crystal	space group	functional	volume [Å³/atom]	experimental value
cubic GeTe	Fm3̄m	PBE	27.8	volume 27.27 Å³/atom (diffraction)
SnSi₃Ge₄	Amm2	PBE	19.1	-
scheelite-type BaWO4	I41/a	PBE	17.7	-
lithium sulfide (LiS)	P6₃/mmc	PBEsol	15.8	-